Simulation summary

* PbCaZr2O6 [P4/mmm]: PBEsol calculated band gap 2.86 eV
* AuBr4Ga [No. 12]: HSEsol calculated band gap 2.64 eV
* Ge5Sn [No. 156]: TPSS calculated band gap 0.00 eV
* In2Ga2As3Sb [Pm], +3% biaxial strain in the (001) plane, other dimensions held: PBEsol calculated band gap 0.00 eV
* ZrTi3Si8 [C222], +1.5% biaxial strain in the (001) plane: LDA calculated band gap 0.00 eV
* CdSSeZn [No. 25]: PBE calculated band gap 0.90 eV; vs expt.: Cd0.5Zn0.5S0.5Se0.5 (wurtzite, P63mc): band gap 2.43 eV (film, 300 K, optical transmission)
* Al2NbRu4Ti [No. 123], (001) in-plane biaxial strain of -1%: vdW-DF calculated band gap 0.00 eV
* In2S3 [No. 166], (0001) in-plane biaxial strain of -0.75%: HSE06@PBE calculated band gap 1.28 eV; vs expt.: unstrained In2S3 (beta, tetragonal, I41/amd): band gap 2.0 eV (single crystal, optical absorption)